{"formula": "AgCaSrBa₂", "sg": "No. 123", "xc": "PBEsol", "formation energy [eV/atom]": 0.0}
{"formula": "AgBO₂", "sg": "No. 122", "xc": "r2SCAN", "density [g/cm³]": 6.760, "mean distance to the nearest neighbour [Å]": 1.727, "lattice constant a [Å]": 4.676, "lattice constant c [Å]": 6.771, "mean distance from the Ag site to its 4 nearest neighbours [Å]": 2.402}
{"formula": "SbCrF₆", "sg": "No. 148", "xc": "PET-OMat-S (machine-learned potential)", "remark": "doubtful: it relaxed to a cell whose proportions differ from the given one's by over 8%", "elastic constant C44 [GPa]": 24.14, "Poisson's ratio (Hill average)": 0.037, "longitudinal speed of sound in a polycrystal [km/s]": 3.321, "transverse speed of sound in a polycrystal [km/s]": 2.303, "elastic Debye temperature [K]": 290.6}
{"formula": "In₂Co₃W", "sg": "No. 123", "xc": "PBEsol", "density of states within about 0.2 eV of the Fermi level [states/eV per atom]": 0.893, "shear modulus (Hill average) [GPa]": 76.89, "Young's modulus (Hill average) [GPa]": 202.2, "elastic constant C11 [GPa]": 276.6, "elastic constant C12 [GPa]": 123.1, "elastic constant C13 [GPa]": 151.1}
{"formula": "CsI₃", "sg": "No. 166", "xc": "vdW-DF3-opt1", "volume [Å³/atom]": 44, "lab value": "CsI3 (Pnma): volume 47.45 Å³/atom (diffraction)"}
{"formula": "Zn2Ge2P2SbAs", "sg": "P1", "xc": "PET-OMat-S (machine-learned potential)", "bulk modulus [GPa]": 60}
{"formula": "SnCuAu", "sg": "No. 139", "xc": "LDA", "formation energy [eV/atom]": -0.1}
{"formula": "SnIn₂MgAs₄", "sg": "No. 121", "case": "+1.5% (001) biaxial strain, out-of-plane dimension fixed", "xc": "evGW0@r2SCAN", "computed band gap [eV]": 0.7}
{"formula": "Co₂NiSiGe", "sg": "No. 187", "case": "P = 6 GPa", "xc": "r2SCAN", "resistivity at 300 K [μΩ cm]": 16}
{"formula": "Ru₂AlSc", "sg": "No. 225", "xc": "vdW-DF3-opt2", "computed band gap [eV]": 0.0}
{"formula": "Ag₂CuSr₃As₃", "sg": "No. 155", "case": "P = 6 GPa", "xc": "HSE06", "computed band gap [eV]": 0.0}
{"formula": "In₃CdBa", "sg": "No. 119", "case": "+2% uniaxial deformation along [100]", "xc": "HSE06", "density of states within about 0.2 eV of the Fermi level [states/eV per atom]": 0.296, "energy relative to the unstrained cell [meV/atom]": 2.266, "uniaxial stress, positive in tension [GPa]": 1.144}
{"formula": "Cr₂O", "sg": "No. 164", "case": "in the V₂O lattice", "xc": "PBEsol", "magnetic moment [μB/atom]": 0.6}
{"formula": "Zr₃CN₂", "sg": "No. 8", "xc": "r2SCAN", "density of states within about 0.2 eV of the Fermi level [states/eV per atom]": 0.485, "Drude plasma energy (mean over directions) [eV]": 3.393, "resistivity times mean free path, ρλ (mean over directions) [10⁻¹⁶ Ω m²]": 16.59}
{"formula": "Li₄NaNBr₂", "sg": "No. 166", "xc": "PBE0-1/3", "bulk modulus [GPa]": 35}
{"formula": "ordered Hf₀.₅Ti₀.₅SeTe", "sg": "No. 6", "xc": "PBEsol+DMFT", "computed band gap [eV]": 0.0}
{"formula": "TaTi₅", "sg": "No. 189", "xc": "r2SCAN", "volume [Å³/atom]": 17}
{"formula": "Ta10NiIr", "sg": "P-1", "xc": "r2SCAN", "density of states within about 0.4 eV of the Fermi level [states/eV per atom]": 0.719, "highest zone-centre vibration of the computed cell [cm⁻¹]": 195.2}
{"formula": "W₅Ta", "sg": "No. 65", "case": "P = 3 GPa", "xc": "CHGNet 0.3.0 (machine-learned potential)", "lowest optical phonon at the zone centre (negative if imaginary) [cm⁻¹]": 59.55}
{"formula": "BeCdSi₂Bi₄", "sg": "No. 82", "xc": "PET-OMat-S (machine-learned potential)", "lowest optical phonon at the zone centre (negative if imaginary) [cm⁻¹]": 33.32}
{"formula": "Ca2YLuCo4Ge4", "sg": "C2/m", "xc": "PBEsol", "formation energy [eV/atom]": -0.5}
{"formula": "SnGaZn₂Pd₄", "sg": "No. 123", "xc": "PET-OMAD-S (machine-learned potential)", "bulk modulus [GPa]": 145}
{"formula": "ZrHfNbN3", "sg": "P3m1", "case": "-2.25% biaxial strain in the (0001) plane", "xc": "r2SCAN", "lattice constant a [Å]": 3.122, "lattice constant c [Å]": 7.946, "density [g/cm³]": 10.02, "mean distance to the nearest neighbour [Å]": 2.216, "shortest distance from Nb to its first shell of neighbours [Å]": 2.213, "longest distance from Nb to its first shell of neighbours [Å]": 2.249}
{"formula": "ordered Mg₀.₂₅Zn₁.₇₅SO", "sg": "No. 8", "xc": "LDA", "volume [Å³/atom]": 15}